According to r2SCAN, calcium chromium selenide (CaCr₂Se₄) (Fd-3m) has a magnetization M of 0.86 μB/atom.
According to r2SCAN, lanthanum aluminum iodide (La₂Al₂I) (P6₃/mmc) has a magnetization M of 0.00 μB/atom.
At the r2SCAN level, terbium rhodium germanide (TbRh₂Ge₂) (I4/mmm) (remark: 4f moments left out) shows a magnetization M of 0.00 μB/atom. As measured, it has a saturation moment per atom of 1.76 μB (in a saturating field, 1.5 K, extraction magnetometry).
According to r2SCAN+rVV10, cadmium manganese selenide (CdMnSe₂) (I-42d) has a ΔEf of -0.81 eV atom⁻¹.
According to r2SCAN, magnesium hafnium nickel phosphide (MgHfNi₂P₂) (Pmn2₁) has a ΔEf of -0.91 eV atom⁻¹.
According to r2SCAN+U, lithium vanadium oxide (LiV₄O₅) (P-1) has a largest atom-resolved magnetic moment of 2.11 μ_B, a saturation magnetization of 0.00 T and an energy by which FM order is favored over the best competing order of -263 meV per magnetic atom.
According to r2SCAN, potassium iron titanium oxide (KFeTi₂O₆) (Immm) has a calculated Eg of 2.17 eV.
At the r2SCAN+U+rVV10 level, CsFe₂OCl₅ (C2/m) shows a magnetization M of 0.00 μB/atom.